mBJ gives La1 N2 O1 Ta1 in Fmmm (Fmmm input geometry) an onset of strong absorption (10 per μm) of 2.308 eV, a reflectance at 589 nm of 28.35 %, a refractive index at 589 nm of 3.244, an extinction coefficient at 589 nm of 0.314, a refractive index at 193 nm of 2.156 and an extinction coefficient at 193 nm of 1.096.

B1WC predicts that Al4B2N2As3P in P1 has an onset of strong absorption (10 per μm) of 3.177 eV, a reflectance at 589 nm of 26.30 %, a refractive index at 589 nm of 3.104, an extinction coefficient at 589 nm of 0.049, a refractive index at 193 nm of 2.611 and an extinction coefficient at 193 nm of 2.631.

DD-RSH-CAM predicts that alpha-CO (uniaxial ε_[001] = -3.6%, ε$_⊥$ = 0) has an onset of strong absorption (10 per μm) of 12.59 eV, a reflectance at 589 nm of 1.685 %, a refractive index at 589 nm of 1.298, an extinction coefficient at 589 nm of 0.000, a refractive index at 193 nm of 1.333 and an extinction coefficient at 193 nm of 0.000. When CO (P213) is measured, the refractive index is 1.3 (film, at 632.8 nm, 20 K, laser interferometry).

r2SCAN predicts that N1 O2 Sr1 Ta1 in Pmc2$_1$ (uniaxial strain ∥ [010]: -1%) has an onset of strong absorption (10 per μm) of 3.114 eV, a reflectance at 589 nm of 22.27 %, a refractive index at 589 nm of 2.773, an extinction coefficient at 589 nm of 0.188, a refractive index at 193 nm of 1.992 and an extinction coefficient at 193 nm of 1.300.

vdW-DF2 predicts that Bi1 La1 O6 Pb1 Zr1 in R3 has an onset of strong absorption (10 per μm) of 3.350 eV, a reflectance at 589 nm of 19.73 %, a refractive index at 589 nm of 2.598, an extinction coefficient at 589 nm of 0.000, a refractive index at 193 nm of 1.702 and an extinction coefficient at 193 nm of 1.687.

evGW@r2SCAN predicts that Mg4SSe2Te in Fmm2 has an onset of strong absorption (10 per μm) of 5.321 eV, a reflectance at 589 nm of 12.24 %, a refractive index at 589 nm of 2.076, an extinction coefficient at 589 nm of 0.000, a refractive index at 193 nm of 3.189 and an extinction coefficient at 193 nm of 1.067.

LDA predicts that TlI-type SnS (uniaxial strain ∥ [010]: +1.6%) has an onset of strong absorption (10 per μm) of 1.307 eV, a reflectance at 589 nm of 55.38 %, a refractive index at 589 nm of 5.316, an extinction coefficient at 589 nm of 2.786, a refractive index at 193 nm of 1.048 and an extinction coefficient at 193 nm of 2.037. Experiment gives unstrained SnS (orthorhombic) a refractive index of 3.6 (single crystal, infrared, extrapolated to zero wavelength, excluding lattice and free-carrier parts, infrared reflection).

r2SCAN predicts that Ba1 Hg1 K1 Sb1 in P-43m has an onset of strong absorption (10 per μm) of 1.356 eV, a reflectance at 589 nm of 51.84 %, a refractive index at 589 nm of 3.896, a refractive index at 193 nm of 1.224 and an extinction coefficient at 193 nm of 1.749.